Calculated properties

DFT-PBEsol gives GeSiO4 [Cmmm] (-2% biaxial strain in the (100) plane) (remark: without LO-TO splitting) a top optical phonon of 920 cm-1.

PBE+D3 predicts that rock-salt NaCl [Fm-3m] (-3% uniaxial strain along [111]) (remark: without LO-TO splitting) has a top optical phonon of 157 cm-1. Experiment gives NaCl (Fm-3m) a highest zone-centre phonon of 164 cm⁻¹ (film, far-infrared transmission).

PBE+D2 predicts that AlN [Fm-3m] (-1.6% biaxial strain in the (111) plane) (remark: without LO-TO splitting) has a top optical phonon of 499 cm-1. As measured, AlN (F-43m) has a highest zone-centre phonon of 646 cm⁻¹ (film, infrared spectroscopic ellipsometry).

DFT-PBEsol predicts that Cd1 I3 K1 [Pm-3m, cubic] (under an applied pressure of 8 GPa) (remark: without LO-TO splitting) has a top optical phonon of 211 cm-1.

r2SCAN+rVV10 predicts that Ga1 In1 Se1 Te1 [P-6m2, hexagonal] (remark: without LO-TO splitting) has a top optical phonon of 282 cm-1.

revPBE+D3(BJ) predicts that Al1 In1 P1 Sb1 [Pmm2, orthorhombic] ((001) in-plane biaxial strain of -2%) (remark: without LO-TO splitting) has a top optical phonon of 402 cm-1.

SevenNet-l3i5 (machine-learned potential) predicts that CoCuIn2 [P4/mmm] (remark: not the ground state; doubtful: it relaxed to a cell whose proportions differ from the given one's by over 8%; without LO-TO splitting) has a top optical phonon of 163 cm-1.

EAM (force field) predicts that Au2Pb [Fd-3m] (-1.6% biaxial strain in the (001) plane) (remark: without LO-TO splitting) has a top optical phonon of 132 cm-1.

DFT-PBEsol gives Al3 As2 Sb1 [P3m1, trigonal] (remark: without LO-TO splitting) a top optical phonon of 367 cm-1.

SevenNet-0 (machine-learned potential) predicts that HfZrN2 [P4/mmm] (-2% uniaxial strain along [100]) (remark: without LO-TO splitting) has a top optical phonon of 387 cm-1.

GFN1-xTB (tight binding) gives zinc blende Sn0.5Ge0.5 (remark: without LO-TO splitting) a top optical phonon of 229 cm-1.

MACE-MPA-0 (machine-learned potential) predicts that MnNiF4 [Cmmm] (remark: without LO-TO splitting) has a top optical phonon of 459 cm-1.

DFT-PBE gives spinel HgAl2S4 (remark: without LO-TO splitting) a top optical phonon of 415 cm-1.

PET-MAD-S 1.6 (machine-learned potential) predicts that β-HgS (remark: without LO-TO splitting) has a top optical phonon of 147 cm-1. Experiment gives HgS (F-43m) a highest zone-centre phonon of 177 cm⁻¹ (film, optical spectra).

MACE-MPA-0 (machine-learned potential) gives Ba1 Nb2 O6 Pb1 [P4/mmm, tetragonal] (remark: without LO-TO splitting) a top optical phonon of 441 cm-1.

DFT-PBE gives F6 Na2 Ni1 [Fm-3m, cubic] (remark: without LO-TO splitting) a top optical phonon of 635 cm-1.

DFT-PBE gives CdZnS2 [P3m1] (+1.5% uniaxial strain along [1-100], other dimensions held) (remark: without LO-TO splitting) a top optical phonon of 304 cm-1.

DFT-PBEsol predicts that zinc-blende CdTe [F-43m] (remark: without LO-TO splitting) has a top optical phonon of 143 cm-1. In experiments on it, the highest zone-centre phonon is 141 cm⁻¹ (Raman scattering).

DFT-r2SCAN predicts that cubic perovskite CdZrO3 (remark: without LO-TO splitting) has a top optical phonon of 624 cm-1.

PET-MAD-S 1.6 (machine-learned potential) predicts that Bi1 Os1 P1 [Pmn21, orthorhombic] (remark: without LO-TO splitting) has a top optical phonon of 464 cm-1.

PET-OMat-S (machine-learned potential) gives C2 Nb1 Si1 [P3m1, trigonal] (remark: without LO-TO splitting) a top optical phonon of 763 cm-1.

PET-OMAD-S (machine-learned potential) gives cubic RbCdCl3 [Pm-3m, cubic] (at the lattice parameters of CsCdCl3) (remark: without LO-TO splitting) a top optical phonon of 235 cm-1.

MACE-MPA-0 (machine-learned potential) predicts that ZnSiO3 [Imm2] (started as Imm2) (remark: without LO-TO splitting) has a top optical phonon of 836 cm-1.

DFT-r2SCAN gives Mg1 Te1 [F-43m, cubic] (remark: without LO-TO splitting) a top optical phonon of 238 cm-1. Experiment gives Mg1 Te1 (phase not stated) a zone-centre TO phonon of 235 cm⁻¹ (300 K, Raman spectroscopy).

PBEsol+D3(BJ) predicts that wurtzite GaSb [P63mc, hexagonal] ((10-10) in-plane biaxial strain of +2%) (remark: without LO-TO splitting) has a top optical phonon of 227 cm-1. In the lab, GaSb (F-43m) shows a highest zone-centre phonon of 226 cm⁻¹ (by Raman scattering, on a bulk sample).

MACE-MPA-0 (machine-learned potential) predicts that an isolated sheet of Te2 W1 (ε_biax = +1% in plane) (remark: without LO-TO splitting) has a top optical phonon of 232 cm-1.

DFT-r2SCAN predicts that ordered Mg0.2Zn0.8S [R3m, rhombohedral] ((0001) in-plane biaxial strain of +3%) (remark: without LO-TO splitting) has a top optical phonon of 382 cm-1.

DFT-PBEsol predicts that Ba2 O6 Sb1 Ta1 [R-3, rhombohedral] (remark: without LO-TO splitting) has a top optical phonon of 754 cm-1.

PET-OMAD-S+D3(BJ) (machine-learned potential) gives As1 Bi1 Se2 Te1 [R3m, rhombohedral] (at the lattice parameters of BiSbSe2Te) (remark: without LO-TO splitting) a top optical phonon of 194 cm-1.

DFT-PBEsol predicts that Sr2CaGa3Ge3H3 [R3] (remark: without LO-TO splitting) has a top optical phonon of 1158 cm-1.

DFT-PBE gives 6H-SiC [P63mc, hexagonal] (remark: without LO-TO splitting) a top optical phonon of 921 cm-1. Experimentally, SiC (3C (zinc blende), F-43m) has a highest zone-centre phonon of 797.5 cm⁻¹ (292 K, FTIR reflectance).

PET-OMat-S (machine-learned potential) predicts that Li2LuInI6 [Fm-3m] (remark: without LO-TO splitting) has a top optical phonon of 126 cm-1.